Q: What does PBEsol give for Y2GeO5 [C2/c]?
A: The effective mass of electrons is 0.46 m_0.

Q: What does vdW-DF-C09 give for a sheet of SnSSe (remark: without LO-TO splitting)?
A: The highest phonon wavenumber at q = 0 (without LO–TO splitting) is 328 cm⁻¹.

Task: estimate the PBE+D3(BJ) result for Sn3CuO4 [P4mm] (under biaxial strain of -2.4% in the (100) plane, other dimensions fixed).
Answer: average nearest-neighbor distance ⟨dNN⟩ 2.053 Å, shortest Cu–X distance (X in the first shell) 1.952 Å and maximum first-shell bond length around copper 1.952 Å

Task: estimate the PET-MAD-S 1.6 (machine-learned potential) result for In3NAsSb [P3m1] ((0001) in-plane biaxial strain of +0.8%).
Answer: volume per atom 25.8 Å^3/atom

When ThRh2 (P63/mmc) at ambient pressure is measured, the volume is 18.09 Å³/atom (diffraction).
Q: What does PET-OMat-S (machine-learned potential) give for ThRh2 [P63/mmc] (at 3 GPa)?
A: The volume per atom is 18.9 Å^3/atom.

Q: What does PBE give for zinc metagermanate ilmenite (+2% uniaxial strain parallel to [1-100])?
A: The effective mass of electrons is 0.21 m_0.

Q: What does BLYP+D3(BJ) give for Ga2SeS [P63mc] (-1% biaxial strain in the (0001) plane)?
A: The hole conductivity effective mass (directional harmonic mean) is 0.256 m_0, the strain energy per atom is 1.570 meV/atom and the average in-plane stress (σxx + σyy)/2 (tensile > 0) is -1.113 GPa.

Task: estimate the BLYP result for Na2VF6 [P-3m1] (remark: doubtful: it includes the strain energy of another functional's geometry).
Answer: E_form -2.90 eV/atom

Q: What does MACE-MPA-0 (machine-learned potential) give for In4PAs2Sb [Amm2] (-0.8% uniaxial strain along [010])?
A: The strain energy per atom is 0.319 meV/atom and the uniaxial tensile stress (negative in compression) is -0.423 GPa.

Task: estimate the revPBE+D3(BJ) result for Cs2FCl [R-3m].
Answer: E_form -2.39 eV/atom

Q: What does MACE-MPA-0 (machine-learned potential) give for InBPAs [R3m] (remark: without LO-TO splitting)?
A: The highest phonon wavenumber at q = 0 (without LO–TO splitting) is 532 cm⁻¹.

Task: estimate the r2SCAN result for ordered Hg0.5Zn0.5Se [P3m1] ((0001) in-plane biaxial strain of -1%).
Answer: strain energy per atom 1.492 meV/atom and average in-plane stress (σxx + σyy)/2 (tensile > 0) -0.918 GPa

Q: What does MACE-MPA-0+D3(BJ) (machine-learned potential) give for SiCl3 [C2/m] (+4.5% shear strain between [010] and [100])?
A: The lowest Γ-point phonon frequency excluding acoustic modes (imaginary reported as negative) is 29.02 cm⁻¹.

Task: estimate the PET-MAD-S 1.6 (machine-learned potential) result for AuSbAsCl [P3m1] (at a pressure of 2 GPa).
Answer: volume per atom 22.6 Å^3/atom

Q: What does RPBE give for SiGe [P63/mmc]?
A: The E_form is 0.39 eV/atom.

Q: What does MACE-MPA-0 (machine-learned potential) give for LiLaIn6 [P4/mmm] (+3% uniaxial strain parallel to [110])?
A: The strain energy per atom is 3.039 meV/atom and the uniaxial tensile stress (negative in compression) is 1.229 GPa.

Task: estimate the LDA (VWN) result for ordered Sc0.5Ga0.5N [P3m1] (lattice fixed to that of ScAlN2).
Answer: theoretical smallest valence-to-conduction band gap at the same k-point 2.405 eV

Task: estimate the vdW-DF2 result for WVO4 [Cmmm] (AFM, alternating (010) planes).
Answer: volume per atom 11.5 Å^3/atom

Task: estimate the PW91 result for HfWN2 [P4/mmm].
Answer: DOS within ~0.2 eV of EF 0.508 states/eV per atom and Fermi-surface average of vF 6.082 10⁵ m/s

Task: estimate the PET-OMat-S (machine-learned potential) result for Co2Cu3Al2 [R3m] ((0001) in-plane biaxial strain of -0.5%).
Answer: strain energy per atom 0.483 meV/atom and average in-plane stress (σxx + σyy)/2 (tensile > 0) -1.267 GPa

Task: estimate the optB88-vdW result for W2MoGe3Si3 [I4mm].
Answer: DOS within ~0.2 eV of EF 0.177 states/eV per atom

Task: estimate the PBE0@PBE result for Ga8SeS7 [P3m1] (at 0.5 GPa).
Answer: theoretical smallest valence-to-conduction band gap at the same k-point 2.960 eV

Q: What does PET-OMat-S (machine-learned potential) give for TiAl (titanium aluminide) [P-6m2]?
A: The lowest Γ-point phonon frequency excluding acoustic modes (imaginary reported as negative) is 195.1 cm⁻¹.

Q: What does CHGNet 0.3.0 (machine-learned potential) give for PrCuAl3 [I4mm] (shear strain of +1.5% between the [110] and [001] directions)?
A: The strain energy per atom is 0.220 meV/atom and the shear stress component is 0.263 GPa.

Q: What does MACE-MPA-0 (machine-learned potential) give for Pb3Ti2SnO9 [Pm]?
A: The Hill shear modulus is 37.14 GPa and the VRH-averaged elastic modulus E is 95.40 GPa.

Q: What does optB88-vdW give for ordered Sn0.25Ge0.75O2 [P2] (-2% uniaxial strain parallel to [001]) (remark: doubtful)?
A: The hole conductivity effective mass (directional harmonic mean) is 0.825 m_0.

Task: estimate the PBE result for Cu2ZnPbO4 [P-3m1] (remark: doubtful).
Answer: E_form -0.67 eV/atom

Q: What does PBE+U give for TiO2 [P3121] (remark: doubtful: it includes the strain energy of another functional's geometry)?
A: The ΔE relative to the rutile structure is 51.26 meV/atom.

Task: estimate the LDA result for arsenopyrite iron sulfarsenide ((100) in-plane biaxial strain of +2%) (remark: doubtful).
Answer: effective mass of electrons 0.93 m_0

Task: estimate the HSE06@PBE result for LiAgTa2O6 [R32] (+1.5% biaxial strain in the (0001) plane).
Answer: theoretical band gap Eg 3.96 eV

Task: estimate the rev-vdW-DF2 result for TaGe2 (tantalum digermanide) [I4/mmm] (remark: without LO-TO splitting).
Answer: highest phonon wavenumber at q = 0 (without LO–TO splitting) 216 cm⁻¹

Q: What does LDA give for InGaPAs [Cm]?
A: The E_form is -0.28 eV/atom.